AlGaInP₃ in Cm, #8, biaxial ε∥ = -0.8%, (100) plane by PBE0@PBE -> theoretical band gap 2.74 eV
AsTi in P6₃/mmc, #194, uniaxial strain ε = -0.5% along [11̄00] by LDA -> N(E) within ~0.2 eV of EF 0.406 states/eV per atom, strain-induced change in total energy 0.189 meV/atom, σ (uniaxial, tension positive) -0.778 GPa
AsCl₄N₂P in Cm, #8, uniaxial strain ε = +3% along [010] by PBE+D3(BJ) -> first-shell As bond distance (max.) 1.753 Å, strain averaged over the two transverse directions -0.007 %
MgZnO2 in Pmc21, -0.8% uniaxial strain along [100] by r²SCAN -> average electron effective mass 0.30 mₑ
CGe in P3m1, #156, (0001) biaxial strain, ε∥ = -4.5%, ε⊥ = 0 by r²SCAN -> strain-induced change in total energy 87.51 meV/atom, average in-plane normal stress (+ tensile, − compressive) -28.97 GPa
SrP2 in I4/mmm by PET-OMAD-S (machine-learned potential) (remark: without LO-TO splitting) -> maximum zone-center phonon frequency (no LO-TO splitting) 586 1/cm
GaO₃Sc in R32, #155, at the lattice parameters of InGaO₃ by PBEsol -> mean NN distance 2.033 Å, average of the 6 shortest interatomic distances from the Sc site 2.147 Å
InO₃W in Pm3̄m, #221, uniaxial strain ε = +0.75% along [001] by PBEsol -> theoretical band gap 0.00 eV
C₃Ta₂Ti in P3̄m1, #164 by PET-OMAD-S (machine-learned potential) -> V/N 10.6 Å³ per atom
Co₂Ir in P3̄m1, #164 by r²SCAN (remark: not the ground state) -> theoretical band gap 0.00 eV
InAlPAs in Pmm2 by r²SCAN -> theoretical band gap 1.51 eV
Ba₂O₆TaY in P4/mmm, #123 by PBEsol -> V/N 14.9 Å³ per atom
CoNiSi4 in R-3m, -2.4% biaxial strain in the (0001) plane by LDA -> N(E) within ~0.4 eV of EF 0.190 states/eV per atom
ClK, biaxial ε∥ = -2.4%, (001) plane by PBEsol -> V/N 29.4 Å³ per atom; vs expt.: unstrained ClK (Fm-3m): volume 31.15 Å³/atom (diffraction)
AlSb, uniaxial strain ε = -1.5% along [001] by B3LYP -> theoretical smallest valence-to-conduction band gap at the same k-point 2.904 eV; vs expt.: unstrained AlSb (zincblende, F-43m): smallest direct gap 2.3 eV (295 K, critical point E0, electroreflectance)
GeSe₂Sn in Pmc2₁, #26 by vdW-DF-cx -> theoretical band gap 0.62 eV
tetragonal GeO₂ by PBE -> theoretical band gap 1.65 eV; vs expt.: band gap 4.6 eV (rutile, single crystal, spectroscopic ellipsometry)
BCrN₂ in P6̄m2, #187 by WC -> theoretical band gap 0.00 eV
CdSeO4 in Cmcm by PBE -> first-shell Cd bond distance (max.) 2.377 Å
AlN₃Sc₂ in Immm, #71 by LAK -> theoretical smallest valence-to-conduction band gap at the same k-point 2.307 eV
Ge3Si3N8 in C2, on the lattice of Zr3Si3N8 by HSE06@PBE -> theoretical smallest valence-to-conduction band gap at the same k-point 2.660 eV
ReW₃ in P2/m, #10, biaxial ε∥ = +1%, (001) plane by PBEsol -> V/N 15.6 Å³ per atom
Ga3AlN4 in P3m1, -0.75% uniaxial strain along [0001] by GFN1-xTB (tight binding) -> V/N 12.8 Å³ per atom
Ba₂O₆ScTa in P4/mmm, #123, P4/mmm chemical order, 33% hetero-pairs by PBEsol -> density 7.171 g/cm^3, mean NN distance 2.163 Å
Rb₂Se₃ in Cmc2₁, #36 by HSE06@PBE -> theoretical smallest valence-to-conduction band gap at the same k-point 1.470 eV
CdZnTe2 in P3m1 by HSE06@PBE -> theoretical smallest valence-to-conduction band gap at the same k-point 1.585 eV
MgSn3O4 in Amm2 by rev-vdW-DF2 -> formation enthalpy -1.70 eV per atom
high quartz (O₂Si) by PBE+D3(BJ) -> theoretical band gap 5.49 eV; vs expt.: O2Si (amorphous, fused silica): band gap 9.0 eV (298 K)
MoS₂Se₆W₃, 2D sheet by PBE -> directionally averaged hole effective mass (harmonic mean) 0.491 mₑ
CdMnO₄Zn in P4₁22, #91 by PBE+U -> largest on-site spin moment 3.200 μB
Mo₃NbW₂ in Cmm2, #35, biaxial ε∥ = +3%, (010) plane by r2SCAN+rVV10 -> N(E) within ~0.2 eV of EF 0.488 states/eV per atom
6H-CSi in P6₃mc, #186, biaxial ε∥ = +1.6%, (0001) plane by mBJ -> theoretical smallest valence-to-conduction band gap at the same k-point 4.094 eV; vs expt.: unstrained CSi (cubic, F-43m): smallest direct gap 6.0 eV (300 K)